Within PBE, L10 PtCr (P4/mmm, No. 123) is found to have a highest magnetic moment on any atom of 2.56 Bohr magnetons, a magnetic polarization J of 0.00 T and a magnitude of the spin polarization at the Fermi level of 0.0 %. Experiment gives PtCr (CuAuI type, P4/mmm) an ordered moment of 2.24 μB (for Cr, 300 K, atomically ordered).
Within r2SCAN, Co2NiGa (I4/mmm) is found to have a highest magnetic moment on any atom of 1.86 Bohr magnetons, a magnetic polarization J of 1.00 T, a magnitude of the spin polarization at the Fermi level of 57 % and a min(E$_{non}$-FM) − E$_{FM}$ of 46 meV per magnetic atom.
Mn2ReO6 (P42/mnm) was studied in r2SCAN (remark: the magnetic order is undecided), where its highest magnetic moment on any atom equals 3.36 Bohr magnetons, its magnetic polarization J equals 1.12 T, its magnitude of the spin polarization at the Fermi level equals 100 % and its min(E$_{non}$-FM) − E$_{FM}$ equals 2 meV per magnetic atom.
Within r2SCAN, RbMg2Mn2As3 (P4mm) is found to have a highest magnetic moment on any atom of 4.07 Bohr magnetons, a magnetic polarization J of 0.00 T and a min(E$_{non}$-FM) − E$_{FM}$ of -341 meV per magnetic atom.
Within r2SCAN, Na-jarosite (NaFe$_{3}$S$_{2}$O$_{14}$H$_{6}$) (remark: the magnetic order is undecided) is found to have a highest magnetic moment on any atom of 3.95 Bohr magnetons, a magnetic polarization J of 0.23 T and a min(E$_{non}$-FM) − E$_{FM}$ of -106 meV per magnetic atom.
Within r²SCAN+U, orthorhombic VCrNaO$_{4}$ (Cmc2$_{1}$, No. 36) is found to have a highest magnetic moment on any atom of 2.35 Bohr magnetons, a magnetic polarization J of 0.00 T and a min(E$_{non}$-FM) − E$_{FM}$ of -27 meV per magnetic atom.
monoclinic MnF$_{3}$ (C2/c, No. 15) was studied in HSE06, where its highest magnetic moment on any atom equals 3.26 Bohr magnetons, its magnetic polarization J equals 0.00 T and its min(E$_{non}$-FM) − E$_{FM}$ equals -1 meV per magnetic atom. As measured, it has an ordered moment of 4 μB (monoclinic, for Mn, 4.2 K).
tetragonal InAgLa$_{2}$ (P4/mmm, No. 123) was studied in r2SCAN, where its highest magnetic moment on any atom equals 0.11 Bohr magnetons, its magnetic polarization J equals 0.05 T, its magnitude of the spin polarization at the Fermi level equals 0.0 % and its min(E$_{non}$-FM) − E$_{FM}$ equals 4 meV per magnetic atom.
Within r2SCAN, Fe3Co4Ge (P4/mmm) is found to have a highest magnetic moment on any atom of 3.15 Bohr magnetons, a magnetic polarization J of 1.99 T and a magnitude of the spin polarization at the Fermi level of 28 %.
Within PBE, hexagonal CrNaS$_{2}$ (P6$_{3}$mc, No. 186) is found to have a highest magnetic moment on any atom of 2.66 Bohr magnetons, a magnetic polarization J of 0.00 T and a min(E$_{non}$-FM) − E$_{FM}$ of -8 meV per magnetic atom. Experimentally, CrNaS2 (O3-type layered, rhombohedral, R-3m) has an ordered moment of 3 μB (for Cr, quoted experimental value).
Within r2SCAN, orthorhombic CrMnZnO$_{4}$ (C222$_{1}$, No. 20) is found to have a highest magnetic moment on any atom of 3.26 Bohr magnetons, a magnetic polarization J of 0.00 T and a min(E$_{non}$-FM) − E$_{FM}$ of -41.5 meV per magnetic atom.
Within r²SCAN+U+rVV10, orthorhombic TiRbCl$_{4}$ (Cmc2$_{1}$, No. 36) is found to have a highest magnetic moment on any atom of 0.81 Bohr magnetons, a magnetic polarization J of 0.00 T and a min(E$_{non}$-FM) − E$_{FM}$ of -2 meV per magnetic atom.
Sc2Co3Si (P63/mmc) was studied in r2SCAN, where its highest magnetic moment on any atom equals 1.44 Bohr magnetons, its magnetic polarization J equals 0.00 T, its magnitude of the spin polarization at the Fermi level equals 0.0 % and its min(E$_{non}$-FM) − E$_{FM}$ equals -6 meV per magnetic atom.
Within r2SCAN, monoclinic NiSc$_{2}$As (P2$_{1}$/m, No. 11) is found to have a highest magnetic moment on any atom of 0.10 Bohr magnetons, a magnetic polarization J of 0.07 T, a magnitude of the spin polarization at the Fermi level of 4 % and a min(E$_{non}$-FM) − E$_{FM}$ of 2 meV per magnetic atom.
tetragonal Co$_{2}$UB$_{2}$ (I4/mmm, No. 139) was studied in r2SCAN, where its highest magnetic moment on any atom equals 1.74 Bohr magnetons, its magnetic polarization J equals 0.00 T, its magnitude of the spin polarization at the Fermi level equals 0.0 % and its min(E$_{non}$-FM) − E$_{FM}$ equals -78 meV per magnetic atom.
orthorhombic PtNiMn$_{2}$ (Pmmm, No. 47) was studied in r2SCAN, where its highest magnetic moment on any atom equals 3.81 Bohr magnetons, its magnetic polarization J equals 0.00 T, its magnitude of the spin polarization at the Fermi level equals 0.0 % and its min(E$_{non}$-FM) − E$_{FM}$ equals -90 meV per magnetic atom.
Within r²SCAN+rVV10, tetragonal CuEuRb$_{2}$Cl$_{6}$ (I4/mmm, No. 139) (remark: the magnetic order is undecided) is found to have a highest magnetic moment on any atom of 6.45 Bohr magnetons, a magnetic polarization J of 0.25 T and a magnitude of the spin polarization at the Fermi level of 100 %.
Within r2SCAN, orthorhombic CuMn$_{3}$SrAs$_{3}$ (Pmm2, No. 25) is found to have a highest magnetic moment on any atom of 4.07 Bohr magnetons, a magnetic polarization J of 0.36 T, a magnitude of the spin polarization at the Fermi level of 18 % and a min(E$_{non}$-FM) − E$_{FM}$ of -285.7 meV per magnetic atom.
Within PBE, orthorhombic CrKOF$_{2}$ (Pmma, No. 51) is found to have a highest magnetic moment on any atom of 2.07 Bohr magnetons, a magnetic polarization J of 0.00 T and a min(E$_{non}$-FM) − E$_{FM}$ of -188.7 meV per magnetic atom.
Within r²SCAN+U+rVV10, monoclinic WOBr$_{3}$ (C2/m, No. 12) is found to have a highest magnetic moment on any atom of 0.42 Bohr magnetons, a magnetic polarization J of 0.00 T and a min(E$_{non}$-FM) − E$_{FM}$ of -1 meV per magnetic atom.
Within r²SCAN+U, rhombohedral OsFeNi$_{2}$O$_{6}$ (R3, No. 146) is found to have a highest magnetic moment on any atom of 3.84 Bohr magnetons, a magnetic polarization J of 0.23 T and a min(E$_{non}$-FM) − E$_{FM}$ of -23 meV per magnetic atom.
SrLaCoFeO6 (R3) was studied in r²SCAN+U, where its highest magnetic moment on any atom equals 3.76 Bohr magnetons, its magnetic polarization J equals 0.61 T and its min(E$_{non}$-FM) − E$_{FM}$ equals 62 meV per magnetic atom.
trigonal FeLi$_{2}$NaF$_{6}$ (P$\bar{3}$1c, No. 163) was studied in r²SCAN+U, where its highest magnetic moment on any atom equals 4.08 Bohr magnetons, its magnetic polarization J equals 0.00 T and its min(E$_{non}$-FM) − E$_{FM}$ equals -1 meV per magnetic atom.
hexagonal VTa$_{4}$As$_{3}$P$_{2}$ (P6$_{3}$/mmc, No. 194) was studied in r2SCAN, where its highest magnetic moment on any atom equals 1.55 Bohr magnetons, its magnetic polarization J equals 0.00 T, its magnitude of the spin polarization at the Fermi level equals 0.0 % and its min(E$_{non}$-FM) − E$_{FM}$ equals -171 meV per magnetic atom.
monoclinic ZrEuSiO$_{5}$ (C2/c, No. 15) was studied in r2SCAN (remark: the magnetic order is undecided), where its highest magnetic moment on any atom equals 6.64 Bohr magnetons, its magnetic polarization J equals 0.76 T and its min(E$_{non}$-FM) − E$_{FM}$ equals 0.0 meV per magnetic atom.
Within r²SCAN+U+rVV10, tetragonal FeMnF$_{4}$ (I4$_{1}$md, No. 109) is found to have a highest magnetic moment on any atom of 4.21 Bohr magnetons, a magnetic polarization J of 0.00 T and a min(E$_{non}$-FM) − E$_{FM}$ of -22 meV per magnetic atom.
ErFe3(BO3)4 (R32) was studied in PBE (remark: 4f moments left out), where its highest magnetic moment on any atom equals 3.79 Bohr magnetons, its magnetic polarization J equals 0.00 T and its min(E$_{non}$-FM) − E$_{FM}$ equals -87 meV per magnetic atom.
monoclinic Nb$_{3}$SiTe$_{6}$ (Pc, No. 7) was studied in r²SCAN+rVV10 (remark: the magnetic order is undecided), where its highest magnetic moment on any atom equals 0.13 Bohr magnetons, its magnetic polarization J equals 0.01 T, its magnitude of the spin polarization at the Fermi level equals 8 % and its min(E$_{non}$-FM) − E$_{FM}$ equals 1 meV per magnetic atom.
trigonal Ni$_{2}$BaTeO$_{6}$ (P$\bar{3}$1m, No. 162) was studied in r²SCAN+U, where its highest magnetic moment on any atom equals 1.70 Bohr magnetons, its magnetic polarization J equals 0.00 T and its min(E$_{non}$-FM) − E$_{FM}$ equals -4 meV per magnetic atom.
Within r2SCAN, tetragonal ZnMn$_{2}$P$_{2}$ (P4$_{2}$/nmc, No. 137) is found to have a highest magnetic moment on any atom of 3.71 Bohr magnetons and a magnetic polarization J of 0.00 T.
orthorhombic Cr$_{2}$O$_{3}$F (Cmcm, No. 63) was studied in r²SCAN+U, where its highest magnetic moment on any atom equals 2.24 Bohr magnetons, its magnetic polarization J equals 0.97 T, its magnitude of the spin polarization at the Fermi level equals 100 % and its min(E$_{non}$-FM) − E$_{FM}$ equals 34 meV per magnetic atom.
Within HSE06, NiCo2O4 (Imma) is found to have a highest magnetic moment on any atom of 2.48 Bohr magnetons and a magnetic polarization J of 0.35 T. As measured, NiCo2O4 (spinel, Fd-3m) has a saturation moment per atom of 0.179 μB.